Calculated properties

formula; space group; case; method; remark; result; expt.
GeSi2N4; P21/m; (010) surface, 5.9 Å film; PBE; -; electron affinity 4.59 eV; -
calcium lead hafnium oxide (CaPbHf2O6); I-42m, No. 121; -; SevenNet-l3i5+D3(BJ) (machine-learned potential); -; formation energy -3.04 eV/atom; -
GeSiO4; Cmmm; (100) surface, 12.3 Å film; r2SCAN; -; electron affinity 4.70 eV; -
Pd2TeSe3; P21; sheet, 2 layers; PBE+rVV10L; doubtful; electron affinity 4.25 eV; -
Hf3Ti2N5; R-3m; neutral Hf vacancy (site 2 of 2), 40-atom cell, from the pure elements; PBE; doubtful; formation energy 2.63 eV; -
sodium lutetium oxide (NaLuO2); I41/amd, No. 141; Mg atom occupying a Na lattice site (Mg_{Na}), substituted fraction x = 1/8; r2SCAN; -; "calculated widest gap near the Fermi level 4.481 eV; calculated gap between filled and empty levels 0.000 eV"; -
Mo; Im-3m; -; PBE; -; volume 15.7 Å³/atom; volume 15.57 Å³/atom (diffraction)
Y2InN3; I4/mmm; Cd substituting for In, 1 in 5; PBEsol; -; substitution energy 1.32 eV; -